With DFT (r2SCAN), we obtain for MgSn3C4N8 (space group R-3m) a directionally averaged hole effective mass (harmonic mean) of 0.543 m0, a G_VRH of 24.49 GPa, an E_Hill of 65.94 GPa, a stiffness matrix element C11 of 90.22 GPa and a stiffness matrix element C12 of 41.72 GPa.
With DFT (PBEsol), we obtain for Pd2Zn3 (space group P-3m1) an electronic density of states near the Fermi level (within about 0.2 eV) of 0.370 states/eV per atom.
Calculations on SrSn2Te3 (space group Immm) with DFT (PBEsol) yield an average electron effective mass of 0.12 m0.
With BLYP, we obtain for double perovskite Ba2YSbO6 a computed electronic band gap of 4.0 eV.
Calculations on Pb2AlNbO6 (space group Fm-3m) (ε_[110] = +1.2%, uniaxial) with DFT (PBEsol) yield an average volume per atom of 12 A^3/atom.
Calculations on PdPtZnTe6 (space group P312) (in the PdPtNiTe6 lattice) with MS-B86bl yield an electronic density of states near the Fermi level (within about 0.2 eV) of 0.452 states/eV per atom.
Calculations on HfPb (space group Cmcm) with hybrid DFT (HSE06) yield a formation enthalpy of 0.0 eV per atom.
Calculations on UAuSb2 (space group P4/nmm) (+1% biaxial strain parallel to (001)) with HSEsol yield an electronic density of states near the Fermi level (within about 0.4 eV) of 0.460 states/eV per atom.
With evGW0@PBEsol, we obtain for Cu2InGaSe4 (space group I-4) a computed E_g^dir of 2.486 eV.
Calculations on carbon tetrafluoride phase II (at 8 gigapascals) with r2SCAN+D3(BJ) (remark: doubtful: two programs disagree under rVV10) yield an average volume per atom of 9 A^3/atom. When CF4 (C2/c) at ambient pressure is measured, the volume is 13.28 Å³/atom (diffraction).
With BEEF-vdW, we obtain for TiAlO3 (space group Pnma) (+4.5% biaxial strain parallel to (001)) a reflectivity at 589 nm of 13.04 %, an index of refraction at 589 nm of 1.994, an extinction coefficient k at 589 nm of 0.456, an index of refraction at 193 nm of 2.307 and an extinction coefficient k at 193 nm of 1.639.
With GAM, we obtain for CSe2 (space group P-3m1) an electronic density of states near the Fermi level (within about 0.4 eV) of 0.566 states/eV per atom.
With DFT (r2SCAN), we obtain for TaV3Ir2Co4 (space group Pmn21) a density of 12.66 g cm⁻³, an average distance from each atom to its closest neighbor of 2.366 Å, a lattice constant a of 5.831 Å, a unit cell dimension b of 6.543 Å and a c-axis lattice parameter of 6.561 Å.
With DFT (LDA), we obtain for L12 Pd3Sn (space group Pm-3m) (-2% biaxial strain in the (001) plane) an average volume per atom of 15 A^3/atom. As measured, unstrained Pd3Sn (Pm-3m) has a volume of 15.61 Å³/atom (diffraction).
Calculations on V5Pd (space group C2/m) with hybrid DFT (HSE06) yield a formation enthalpy of -0.2 eV per atom.
With PET-OMat-S (machine-learned potential), we obtain for LaNiRuIn2 (space group P4/nmm) a formation enthalpy of -0.2 eV per atom.